First-principles data

compound  symmetry  functional  remark  vL (polycrystal) [km/s]  polycrystalline shear wave velocity [km/s]  Debye temperature from elastic wave velocities [K]  expt.
NbRuAl  Cmcm  DFT (PBEsol)  -  6.316  3.228  431.5  -
TaNb2Ru3Ni3Cu3  P-1  DFT (PBEsol)  -  5.887  3.117  441.0  -
fluorite-type SrCl2  Fm-3m  DFT (PBEsol)  -  4.282  2.172  240.1  longitudinal speed of sound 4.3 km/s (195 K, orientational average), transverse speed of sound 2.168 km/s (fluorite, 300 K, isotropic Hill average from single-crystal constants, pulse ultrasonic elastic constants), Debye temperature 235.7 K (fluorite, single crystal, 300 K, from elastic constants, isotropic Hill average from single-crystal elastic constants, ultrasonic pulse)
Ru4ZrGe3  Im-3m  HSEsol  -  6.151  3.199  443.6  -
MgCd3Te3S  Cm  DFT (PBEsol)  -  3.487  1.657  176.3  -
SrCa3Pt6Cu2  R3m  DFT (PBEsol)  -  4.172  2.177  276.7  -
Ti6PdCd  Pm-3  PET-MAD-S 1.6 (machine-learned potential)  -  5.498  3.010  390.4  -
FeRhCoSi  F-43m  MACE-MPA-0 (machine-learned potential)  doubtful: the cell is unstable against strain in DFT  6.132  2.741  399.6  -